Compound, Space group, Theory, Remark, Result, lab value
pyrochlore Ti2Y2O7, -, r2SCAN+rVV10, -, isotropic shear modulus 112 GPa; isotropic Young's modulus 286 GPa; isotropic Poisson's ratio 0.270; elastic constant C11 367 GPa; elastic constant C12 128 GPa; elastic constant C13 128 GPa, "C11 = 329.5 GPa (single crystal, resonant ultrasound spectroscopy)"
HgCl, No. 139, BEEF-vdW, -, volume 33.3 Å³ per atom, volume = 27.35 Å³/atom (diffraction)
AlNaGe, No. 129, MS2, -, longitudinal speed of sound 4.67 km/s; transverse speed of sound 2.61 km/s; Debye temperature 309 K, -
Fe2Ge3, P-4c2, vdW-DF2, -, calculated band gap 0.31 eV, -
C40 CrSi2, No. 180, r2SCAN+D4, -, volume 11.5 Å³ per atom, volume = 12.02 Å³/atom (diffraction)
AuRbCl4, No. 15, HSE06+D3, -, calculated least direct gap 3.29 eV, -
Magnéli phase Ti4O7, -, revTPSS, -, spin moment of Ti 0.29 μB, -
Al2Mg3Si3O12, No. 230, PBE+D3, -, volume 9.5 Å³ per atom, volume = 9.40 Å³/atom (diffraction)
Cs, Fm-3m, HSE06+D3, -, volume 109.2 Å³ per atom, "Cs (Im-3m): volume = 111.66 Å³/atom (78 K, diffraction)"
NiLa3, No. 62, optB86b-vdW, -, volume 29.1 Å³ per atom, -
tephroite (Mn2SiO4), -, HSE06+D3, D3 may have made this false, spin moment of Mn 4.25 μB, "ordered moment = 2.56 μB (tephroite, single crystal, for Mn, 20 K, M1 site, antiferromagnetic component, in applied magnetic field, polarized neutron diffraction)"
delta-MoN, No. 186, HSE06, -, calculated band gap 0.00 eV, "band gap = 0 eV (hexagonal, ordered, a metal, no gap)"
SrN6, No. 70, revPBE, -, energy of formation -0.03 eV per atom, formation enthalpy = 8.8 kJ/mol (298 K)
arcanite (K2SO4), -, rev-vdW-DF2, -, volume 15.4 Å³ per atom, "volume = 15.17 Å³/atom (15 K, diffraction)"
MoBr3, No. 59, PBE, -, lattice constant a 6.128 Å; lattice constant b 12.925 Å; lattice constant c 7.538 Å, "a = 6.06, b = 11.423, c = 6.595 Å (diffraction, on the paper's own axes)"
chalcopyrite InCuTe2, -, optB86b-vdW, -, bulk modulus 46 GPa, bulk modulus = 45 GPa (at room temperature)